{"compound": "HfZrSe4", "system": "sheet, +1% uniaxial strain along a shortest lattice vector", "method": "DFT (LDA)", "electron affinity χ [eV]": 5.35}
{"compound": "Fe₂CoPdB₂", "space_group": "Pma2", "method": "PET-OMat-S (machine-learned potential)", "V/N [A^3/atom]": 9.7}
{"compound": "SrMg3", "space_group": "P63/mmc", "method": "LAK", "calculated E_gap [eV]": 0.00}
{"compound": "In₂GaAl₃N₆", "space_group": "Cm", "system": "+1.5% biaxial strain in the (001) plane", "method": "DFT (PBEsol)", "lattice parameter a [Å]": 12.21, "unit-cell edge length b [Å]": 3.295, "lattice constant c [Å]": 7.629, "ρ [g cm⁻³]": 5.209, "mean nearest-neighbor separation [Å]": 1.948, "shortest N nearest-neighbour distance [Å]": 1.884}
{"compound": "MgPb₂S₂Se", "space_group": "Immm", "system": "-3.6% biaxial strain in the (001) plane", "method": "DFT (PBE)", "lattice parameter a [Å]": 3.924, "unit-cell edge length b [Å]": 5.677, "lattice constant c [Å]": 12.84, "ρ [g cm⁻³]": 6.755, "mean nearest-neighbor separation [Å]": 2.759, "shortest Mg nearest-neighbour distance [Å]": 2.656}
{"compound": "Ru₂WVO₈", "space_group": "Cmmm", "method": "DFT (PBEsol)", "V/N [A^3/atom]": 10.3}
{"compound": "NaAs", "space_group": "P4/mmm", "method": "PET-OMat-S (machine-learned potential)", "E_form [eV per atom]": -0.24, "experiment": "NaAs (P212121): formation enthalpy -96.2 kJ/mol (single crystal, 298.15 K)"}
{"compound": "B2 AuCd", "space_group": "Pm-3m", "method": "DFT (LDA)", "V/N [A^3/atom]": 17.7, "experiment": "volume 18.30 Å³/atom (diffraction)"}
{"compound": "Zr₄GeBi₇", "space_group": "Pm", "method": "DFT (r2SCAN)", "ρ [g cm⁻³]": 10.18, "mean nearest-neighbor separation [Å]": 3.025, "lattice parameter a [Å]": 7.615, "unit-cell edge length b [Å]": 4.105, "lattice constant c [Å]": 9.922, "conventional-cell β [deg]": 90.75}
{"compound": "YNiO3", "space_group": "Pnma", "method": "DFT (r2SCAN)", "highest spin magnetic moment among all atomic sites [Bohr magnetons]": 0.990, "experiment": "YNiO3 (monoclinic perovskite, P21/c): ordered moment 1.4 μB (for Ni, Ni2+ site of charge-disproportionated structure)"}
{"compound": "HfTa2C3", "space_group": "P-3m1", "system": "-3.6% biaxial strain in the (0001) plane, other dimensions held", "method": "DFT (PBE)", "calculated E_gap [eV]": 0.00}
{"compound": "Ca4CrRe2O12", "space_group": "R-3m", "method": "PBE+U", "lattice parameter a [Å]": 5.458, "lattice constant c [Å]": 26.55}